Simulation summary

Sc2O3 in P-3m1 | HSEsol | calculated E_gap 5.16 eV [observed: Sc2O3 (Ia-3): band gap 6.3 eV]
FeSe in P4/nmm, +3% uniaxial strain along [110], other dimensions held | optB88-vdW (remark: doubtful) | calculated E_gap 0.00 eV
Al₂InGaO₆ in P-6m2 | r2SCAN0 | calculated E_gap 4.72 eV
ScTaO₄ (scandium tantalate) in P-4m2, same cell size and shape as LuTaO₄ | GW (G0W0 from PBE) | calculated E_gap 3.99 eV
HfSSe, sheet | DFT (r2SCAN) | calculated E_gap 1.04 eV
BaCaMg₄P₄ in P2/m, +1% biaxial strain parallel to (100) | HSE06@PBE | calculated E_gap 1.96 eV
RuCo₄Si₁₀ in I4/mmm, -2% biaxial strain parallel to (001) | DFT (PBE) | calculated E_gap 0.00 eV
Co₇Ge₄ in P-6m2 | DFT (LDA) | calculated E_gap 0.00 eV